Computed values

formula & symmetry & case & theory & volume [Å³ per atom] & experiment \\
\hline
zinc-blende SiGe & F-43m & -1.5% biaxial strain in the (001) plane & GFN1-xTB (tight binding) & 22.8 & - \\
Ga$_{3}$Ag$_{2}$ & P-3m1, trigonal & - & DFT (PBEsol) & 18.3 & - \\
Ti2VCN2 & I4mm & - & r2SCAN meta-GGA & 9.4 & - \\
ZnCa$_{2}$N$_{2}$ & I4/mmm, tetragonal & - & DFT (PBE) & 16.3 & volume = 16.26 Å³/atom (diffraction) \\